DFT results

| Compound | Symmetry | Case | experiment | Functional | Remark | Result |
|---|---|---|---|---|---|---|
| vacancy-ordered double perovskite Rb₂TeBr₆ | - | - | - | B3LYP | - | E_f -1.12 eV atom⁻¹ |
| BaHo₂ZnO₅ | Pnma | - | - | PBE | 4f levels left out | calculated smallest valence-to-conduction band separation at the same k-point 3.08 eV |
| Na₂MnGe₂Se₆ | I4/mcm | - | - | HSE06+D3 | D3 may have made this false; in its own antiferromagnetic order | net magnetic moment μ 0.00 μB per atom |
| anti-NiAs-type CrH | - | - | - | r2SCAN+D3 | - | C33 214 GPa; C44 118 GPa; C66 108 GPa |
| Mn₃B₄ | Immm | - | formation enthalpy = -236.4 kJ/mol (orthorhombic, 298 K) | BEEF-vdW, with its ensemble's spread | - | E_f -0.42 eV atom⁻¹ |
| Sc₃CrO₆ | R3̄ | - | a = 8.82, c = 10.22 Å | PBE+U | - | lattice parameter along the a axis 8.830 Å; lattice constant c 10.314 Å |
| alpha-CoI₂ | P3̄m1 | - | a = 3.96, c = 6.65 Å (CdI2 type) | r2SCANh | - | lattice parameter along the a axis 4.060 Å; lattice constant c 6.936 Å |
| NaH3Se2O6 | P21/c | on the r2SCAN structure | optical gap = 4.95 eV (α, single crystal, 293 K, optical absorption edge) | an optimally tuned hybrid with spin-orbit coupling | - | calculated smallest valence-to-conduction band separation at the same k-point 7.50 eV |
| karrooite (MgTi₂O₅) | Cmcm | - | formation enthalpy = -2509 kJ/mol (298 K, NIST-JANAF thermochemical tables) | RPBE | - | E_f -2.84 eV atom⁻¹ |
| otavite (CdCO₃) | - | - | - | HSEsol | - | C33 112 GPa; C44 37.5 GPa; C66 49.1 GPa |
| Ni₂Mo₃O₈ | P6₃mc | - | - | vdW-DF-cx | - | E_f -1.62 eV atom⁻¹ |
| cubic perovskite BaIrO₃ | - | - | BaIrO3 (9R, C2/m): saturation moment per atom = 0.006 μB (single crystal, weak ferromagnetism, approximate, below Tc) | optB88-vdW | - | net magnetic moment μ 0.00 μB per atom |
| FeB-type ThSi | - | - | formation enthalpy = -30.6 kcal/mol (298 K) | AM05 | - | E_f -0.76 eV atom⁻¹ |
| epsilon-Cu₃Sn | Cmcm | - | Cu3Sn (ε): formation enthalpy = -30 kJ/mol | PET-OMat (a learned potential that was trained on PBE), at its own relaxed structure and not DFT's | - | E_f 0.00 eV atom⁻¹ |
| CeS | Fm-3m | on the r2SCAN structure | formation enthalpy = -459.4 kJ/mol (298 K) | RPA | - | E_f -1.97 eV atom⁻¹ |
| delafossite CoPdO₂ | R3̄m | - | a = 2.831, c = 17.746 Å (delafossite 3R, hexagonal setting, powder X-ray diffraction) | revPBE | - | lattice parameter along the a axis 2.883 Å; lattice constant c 17.941 Å |
| Bi₂Fe₄O₉ | Pbam | - | volume = 13.43 Å³/atom (diffraction) | LDA | - | volume 11.8 Å^3/atom |
| TlPbI₃ | Cmcm | - | volume = 40.81 Å³/atom (diffraction) | BLYP | - | volume 48.4 Å^3/atom |
| columbite-type CaNb₂O₆ | - | - | a = 14.981, b = 5.749, c = 5.224 Å (powder, X-ray diffraction, on the paper's own axes) | vdW-DF2 | - | lattice parameter along the a axis 15.218 Å; length of lattice vector b 6.002 Å; lattice constant c 5.317 Å |
| GdScO3 | Pnma | - | a = 5.745, b = 7.929, c = 5.481 Å (diffraction, on the paper's own axes) | BEEF-vdW | - | lattice parameter along the a axis 5.798 Å; length of lattice vector b 8.043 Å; lattice constant c 5.538 Å |
| Na₇Co₂O₆ | C2/c | - | volume = 14.47 Å³/atom (diffraction) | LDA | - | volume 13.2 Å^3/atom |
| calciotantite (CaTa₄O₁₁) | - | - | a = 6.213, c = 12.265 Å (diffraction) | r2SCAN+rVV10 | - | lattice parameter along the a axis 6.204 Å; lattice constant c 12.269 Å |
| NaInTe₂ | I4/mcm | - | - | r2SCAN+D4 | - | E_f -0.73 eV atom⁻¹ |
| CuCrO₂ | R3̄m | - | band gap = 3.2 eV | r2SCAN0 | - | calculated energy gap 4.40 eV |
| anosovite-type Ta₃N₅ | - | - | - | r2SCAN, harmonic | - | frequency of the highest optical mode at Γ with LO–TO splitting 954 cm^-1 |
| orthorhombic CsPbBr₃ | Pnma | - | - | r2SCAN+D4 | - | E_f -1.48 eV atom⁻¹ |
| AgBiP2S6 | P-1 | - | a = 6.383, b = 7.144, c = 9.537 Å (single crystal, 298 K, single-crystal X-ray diffraction, on the paper's own axes) | r2SCAN+rVV10 | - | lattice parameter along the a axis 6.402 Å; length of lattice vector b 7.166 Å; lattice constant c 9.599 Å; interaxial angle alpha 92.35 °; β 91.18 °; interaxial angle gamma 95.02 ° |
| KAg₂SbS₄ | I4̄2m | - | - | SCAN | - | E_f -0.46 eV atom⁻¹ |
| β-Nb₃Br₈ | - | - | optical gap = 0.37 eV (layer-dimerized low-temperature phase, single crystal, FTIR transmission spectroscopy) | BLYP | it relaxed far from the starting structure | calculated energy gap 0.30 eV |
| OsGe2 | C2/m | - | - | vdW-DF3-opt2 | - | lattice parameter along the a axis 9.052 Å; length of lattice vector b 3.118 Å; lattice constant c 7.717 Å; β 119.20 ° |
| tetragonal BaWO₄ | - | - | - | optB88-vdW | - | volume 16.9 Å^3/atom |
| cubic BN | - | - | formation enthalpy = -266.1 kJ/mol (cubic (c-BN), 298 K) | r2SCAN | - | E_f -1.32 eV atom⁻¹ |